Formula	Space group	Method	Remark	Result	experiment
Al3Pt2	P-3m1	r²SCAN	metallic, and in good metals electrons carry most of the heat	Wiedemann–Franz estimate of κe at T = 300 K 120 W/m-K; Pugh ratio (K/G) 1.99; longitudinal sound velocity 5.37 km/s; transverse sound velocity 2.95 km/s; average sound velocity 3.28 km/s; Debye temperature θD 389 K; theoretical minimum κL 0.99 W/m-K	-
RuMo2V3	P4/mmm	r²SCAN	metallic, and in good metals electrons carry most of the heat	Wiedemann–Franz estimate of κe at T = 300 K 69 W/m-K; Pugh ratio (K/G) 2.94; longitudinal sound velocity 6.42 km/s; transverse sound velocity 3.11 km/s; average sound velocity 3.49 km/s; Debye temperature θD 431 K; theoretical minimum κL 1.2 W/m-K	-
Ga4InIrY	P4/mmm	r²SCAN	metallic, and in good metals electrons carry most of the heat	Wiedemann–Franz estimate of κe at T = 300 K 42 W/m-K; Pugh ratio (K/G) 1.99; longitudinal sound velocity 4.43 km/s; transverse sound velocity 2.43 km/s; average sound velocity 2.71 km/s; Debye temperature θD 302 K; theoretical minimum κL 0.73 W/m-K	-
RhSr4	Cmce	r2SCAN+rVV10	metallic, and in good metals electrons carry most of the heat	electronic part of the thermal conductivity (WF law, r2SCAN, 300 K) 34 W/m-K; Pugh ratio (K/G) 1.71; longitudinal sound velocity 2.93 km/s; transverse sound velocity 1.68 km/s; average sound velocity 1.86 km/s; Debye temperature θD 157 K; theoretical minimum κL 0.28 W/m-K	-
PtPdScY	Amm2	r²SCAN	metallic, and in good metals electrons carry most of the heat	Wiedemann–Franz estimate of κe at T = 300 K 35 W/m-K; Pugh ratio (K/G) 3.24; longitudinal sound velocity 4.14 km/s; transverse sound velocity 1.93 km/s; average sound velocity 2.18 km/s; Debye temperature θD 237 K; theoretical minimum κL 0.60 W/m-K	-
GaZnTi2	P4/mmm	r²SCAN	metallic, and in good metals electrons carry most of the heat	Wiedemann–Franz estimate of κe at T = 300 K 31 W/m-K; Pugh ratio (K/G) 1.68; longitudinal sound velocity 5.85 km/s; transverse sound velocity 3.37 km/s; average sound velocity 3.74 km/s; Debye temperature θD 446 K; theoretical minimum κL 1.1 W/m-K	-
ScAl3	P63/mmc	r²SCAN	metallic, and in good metals electrons carry most of the heat	Wiedemann–Franz estimate of κe at T = 300 K 44 W/m-K; Pugh ratio (K/G) 1.67; longitudinal sound velocity 7.24 km/s; transverse sound velocity 4.18 km/s; average sound velocity 4.64 km/s; Debye temperature θD 535 K; theoretical minimum κL 1.3 W/m-K	-
Pt3Rh	I4/mmm	r²SCAN	metallic, and in good metals electrons carry most of the heat	Wiedemann–Franz estimate of κe at T = 300 K 57 W/m-K; Pugh ratio (K/G) 2.80; longitudinal sound velocity 4.42 km/s; transverse sound velocity 2.18 km/s; average sound velocity 2.44 km/s; Debye temperature θD 295 K; theoretical minimum κL 0.80 W/m-K	-
MoSi2-type Ni2Ta	-	r²SCAN	metallic, and in good metals electrons carry most of the heat	Wiedemann–Franz estimate of κe at T = 300 K 40 W/m-K; Pugh ratio (K/G) 2.72; longitudinal sound velocity 5.23 km/s; transverse sound velocity 2.60 km/s; average sound velocity 2.92 km/s; Debye temperature θD 370 K; theoretical minimum κL 1.1 W/m-K	-
ZnLiGe	P-6m2	r²SCAN	metallic, and in good metals electrons carry most of the heat	Wiedemann–Franz estimate of κe at T = 300 K 40 W/m-K; Pugh ratio (K/G) 1.53; longitudinal sound velocity 4.71 km/s; transverse sound velocity 2.79 km/s; average sound velocity 3.09 km/s; Debye temperature θD 364 K; theoretical minimum κL 0.90 W/m-K	-
ScB4	P4/mbm	r²SCAN	metallic, and in good metals electrons carry most of the heat	Wiedemann–Franz estimate of κe at T = 300 K 21 W/m-K; Pugh ratio (K/G) 1.74; longitudinal sound velocity 10.2 km/s; transverse sound velocity 5.81 km/s; average sound velocity 6.46 km/s; Debye temperature θD 911 K; theoretical minimum κL 2.7 W/m-K	-
Al5RuCo4	P4/mmm	r²SCAN	metallic, and in good metals electrons carry most of the heat	Wiedemann–Franz estimate of κe at T = 300 K 100 W/m-K; Pugh ratio (K/G) 1.36; longitudinal sound velocity 7.31 km/s; transverse sound velocity 4.45 km/s; average sound velocity 4.91 km/s; Debye temperature θD 642 K; theoretical minimum κL 1.7 W/m-K	-
Sc3SnN	Pm-3m	r²SCAN	metallic, and in good metals electrons carry most of the heat	Wiedemann–Franz estimate of κe at T = 300 K 22 W/m-K; Pugh ratio (K/G) 1.40; longitudinal sound velocity 6.69 km/s; transverse sound velocity 4.05 km/s; average sound velocity 4.48 km/s; Debye temperature θD 513 K; theoretical minimum κL 1.2 W/m-K	-
CuZrSiAs	P4/nmm	r²SCAN	metallic, and in good metals electrons carry most of the heat	Wiedemann–Franz estimate of κe at T = 300 K 42 W/m-K; Pugh ratio (K/G) 1.61; longitudinal sound velocity 6.06 km/s; transverse sound velocity 3.53 km/s; average sound velocity 3.92 km/s; Debye temperature θD 462 K; theoretical minimum κL 1.1 W/m-K	-
Ag4Y3Ge4	Immm	r²SCAN	metallic, and in good metals electrons carry most of the heat	Wiedemann–Franz estimate of κe at T = 300 K 22 W/m-K; Pugh ratio (K/G) 1.78; longitudinal sound velocity 4.72 km/s; transverse sound velocity 2.67 km/s; average sound velocity 2.97 km/s; Debye temperature θD 325 K; theoretical minimum κL 0.76 W/m-K	-
Pt2MgYSi2	P-3m1	r²SCAN	metallic, and in good metals electrons carry most of the heat	Wiedemann–Franz estimate of κe at T = 300 K 35 W/m-K; Pugh ratio (K/G) 2.30; longitudinal sound velocity 4.88 km/s; transverse sound velocity 2.56 km/s; average sound velocity 2.87 km/s; Debye temperature θD 329 K; theoretical minimum κL 0.83 W/m-K	-
Co4Fe3Mn	Im-3m	r²SCAN	metallic, and in good metals electrons carry most of the heat	κe at 300 K (Wiedemann–Franz, PBEsol) 180 W/m-K; Pugh ratio (K/G) 1.63; longitudinal sound velocity 6.69 km/s; transverse sound velocity 3.89 km/s; average sound velocity 4.31 km/s; Debye temperature θD 569 K; theoretical minimum κL 1.6 W/m-K	-
MoSi	P4/nmm	r²SCAN	metallic, and in good metals electrons carry most of the heat	Wiedemann–Franz estimate of κe at T = 300 K 45 W/m-K; Pugh ratio (K/G) 1.48; longitudinal sound velocity 7.75 km/s; transverse sound velocity 4.62 km/s; average sound velocity 5.12 km/s; Debye temperature θD 633 K; theoretical minimum κL 1.6 W/m-K	-
cubic antiperovskite ZnNi3N	-	r²SCAN	metallic, and in good metals electrons carry most of the heat	Wiedemann–Franz estimate of κe at T = 300 K 12 W/m-K; Pugh ratio (K/G) 2.84; longitudinal sound velocity 6.22 km/s; transverse sound velocity 3.05 km/s; average sound velocity 3.42 km/s; Debye temperature θD 467 K; theoretical minimum κL 1.4 W/m-K	Debye temperature = 336 K (calorimetric, specific heat)
Ti3ZnB4	Pmmm	r²SCAN	metallic, and in good metals electrons carry most of the heat	Wiedemann–Franz estimate of κe at T = 300 K 43 W/m-K; Pugh ratio (K/G) 1.10; longitudinal sound velocity 9.29 km/s; transverse sound velocity 5.96 km/s; average sound velocity 6.54 km/s; Debye temperature θD 901 K; theoretical minimum κL 2.5 W/m-K	-
D019 Fe3Ge	P63/mmc	r²SCAN	metallic, and in good metals electrons carry most of the heat	κe at 300 K (Wiedemann–Franz, PBEsol) 39 W/m-K; Pugh ratio (K/G) 2.52; longitudinal sound velocity 5.14 km/s; transverse sound velocity 2.62 km/s; average sound velocity 2.93 km/s; Debye temperature θD 379 K; theoretical minimum κL 1.1 W/m-K	-
AlZn	R-3m	r²SCAN	metallic, and in good metals electrons carry most of the heat	Wiedemann–Franz estimate of κe at T = 300 K 170 W/m-K; Pugh ratio (K/G) 3.11; longitudinal sound velocity 5.06 km/s; transverse sound velocity 2.40 km/s; average sound velocity 2.70 km/s; Debye temperature θD 324 K; theoretical minimum κL 0.89 W/m-K	-
AlHf2N	R-3m	r²SCAN	metallic, and in good metals electrons carry most of the heat	κe at 300 K (Wiedemann–Franz, PBEsol) 33 W/m-K; Pugh ratio (K/G) 1.66; longitudinal sound velocity 5.23 km/s; transverse sound velocity 3.02 km/s; average sound velocity 3.35 km/s; Debye temperature θD 399 K; theoretical minimum κL 1.0 W/m-K	-
Ta2Mo2C3	C2/m	r²SCAN	metallic, and in good metals electrons carry most of the heat	Wiedemann–Franz estimate of κe at T = 300 K 16 W/m-K; Pugh ratio (K/G) 1.74; longitudinal sound velocity 6.12 km/s; transverse sound velocity 3.49 km/s; average sound velocity 3.88 km/s; Debye temperature θD 506 K; theoretical minimum κL 1.4 W/m-K	-
YCu3Ga2	Cmmm	r²SCAN	metallic, and in good metals electrons carry most of the heat	Wiedemann–Franz estimate of κe at T = 300 K 61 W/m-K; Pugh ratio (K/G) 1.79; longitudinal sound velocity 5.19 km/s; transverse sound velocity 2.94 km/s; average sound velocity 3.27 km/s; Debye temperature θD 390 K; theoretical minimum κL 0.99 W/m-K	-
ordered NiGe0.75Si0.25	P2_1/m	r²SCAN	metallic, and in good metals electrons carry most of the heat	κe at 300 K (Wiedemann–Franz, PBEsol) 69 W/m-K; Pugh ratio (K/G) 2.07; longitudinal sound velocity 5.77 km/s; transverse sound velocity 3.12 km/s; average sound velocity 3.49 km/s; Debye temperature θD 442 K; theoretical minimum κL 1.2 W/m-K	-
Hf4AuSnN2	P-6m2	r²SCAN	metallic, and in good metals electrons carry most of the heat	Wiedemann–Franz estimate of κe at T = 300 K 16 W/m-K; Pugh ratio (K/G) 1.98; longitudinal sound velocity 4.67 km/s; transverse sound velocity 2.57 km/s; average sound velocity 2.86 km/s; Debye temperature θD 336 K; theoretical minimum κL 0.85 W/m-K	-